First-principles data

GGA-PBEsol gives SrRhCoAs2 (I-4m2, #119) a bulk modulus of 87 GPa.
PET-OMat-S (machine-learned potential) predicts that Ge2BiSbTe6 (Cm, #8) has a bulk modulus of 30 GPa.
SevenNet-l3i5 (machine-learned potential) predicts that CaAu2In (P63/mmc) has a bulk modulus of 64 GPa.
r²SCAN gives Rb2PdH4 (I4/mmm, #139) a bulk modulus of 14 GPa.
rigid-ion Morse (force field) gives Zn2SnGeO6 (R3) a bulk modulus of 210 GPa.
GGA-PBEsol predicts that Y4Ir2Pd (R-3m, #166) has a bulk modulus of 105 GPa.
PET-OMat-S (machine-learned potential) predicts that HfMnPd6 (P6_3/mmc, #194) has a bulk modulus of 186 GPa.
PET-OMat-S (machine-learned potential) gives Hf2ZrCN2 (Immm) a bulk modulus of 241 GPa.
GGA-PBEsol predicts that Co5Ag2Cu (P3m1, #156) has a bulk modulus of 181 GPa.
GGA-PBEsol predicts that Ti3Cu3S8 (R-3m, #166) has a bulk modulus of 101 GPa.
GGA-PBEsol gives CaRhSi (P4/nmm, #129) a bulk modulus of 77 GPa.
MACE-MPA-0 (machine-learned potential) gives ordered BeZn0.75Cd0.25S0.5Te1.5 (Fmm2, #42) a bulk modulus of 54 GPa.
GGA-PBEsol gives ScTiCo2 (P4/mmm) a bulk modulus of 125 GPa.
PET-OMat-S (machine-learned potential) gives NaAuC2 (P4/mmm) a bulk modulus of 49 GPa.
rev-vdW-DF2 predicts that Sn3Te2S2 (C2/m) has a bulk modulus of 28 GPa.
r²SCAN predicts that HfVTa2Ge2 (I4mm, #107) has a bulk modulus of 167 GPa.
r²SCAN predicts that Hf5ScRu4Ga2 (I4/mmm, #139) has a bulk modulus of 164 GPa.
PET-OMat-S (machine-learned potential) predicts that Co2PtPdSi2 (P4mm, #99) has a bulk modulus of 192 GPa.
PET-MAD-S 1.6+D3(BJ) (machine-learned potential) predicts that Zr3S5Te (P31m, #157) has a bulk modulus of 29 GPa.
PET-OMat-S (machine-learned potential) gives TiZnIn2 (P4/mmm, #123) a bulk modulus of 79 GPa.
EAM (force field) predicts that Ta2Mo5 (I4/mmm) has a bulk modulus of 242 GPa.
PET-OMat-S (machine-learned potential) gives ordered Hf0.5Zr0.5N (P-6m2, #187) a bulk modulus of 237 GPa.
GGA-PBEsol predicts that MgAg2Cu (Fm-3m, #225) has a bulk modulus of 101 GPa.
MACE-MPA-0 (machine-learned potential) predicts that Ba4C4BrCl (C2) has a bulk modulus of 33 GPa.
SevenNet-0+D3(BJ) (machine-learned potential) gives Sr2CaIn4O9 (R32, #155) a bulk modulus of 123 GPa.
GGA-PBEsol predicts that Sn2GeTeSe3 (Cm, #8) has a bulk modulus of 47 GPa.
GGA-PBEsol predicts that Ru2RhCoAl4 (R3m, #160) has a bulk modulus of 211 GPa.
GGA-PBEsol gives In2Ga2BAs5 (R3m, #160) a bulk modulus of 67 GPa.
GGA-PBEsol gives GaSe (Fm-3m, #225) a bulk modulus of 67 GPa. In the lab, GaSe (P-6m2) shows a bulk modulus of 35.5 GPa (synchrotron X-ray diffraction in a diamond anvil cell).
GGA-PBEsol gives PdNi3 (C2/m) a bulk modulus of 218 GPa.
MACE-MPA-0 (machine-learned potential) gives Ti4VBi2 (I4/mcm, #140) a bulk modulus of 80 GPa.
PET-MAD-S 1.6 (machine-learned potential) gives Ti10TaNbSb4 (I-42m) a bulk modulus of 121 GPa.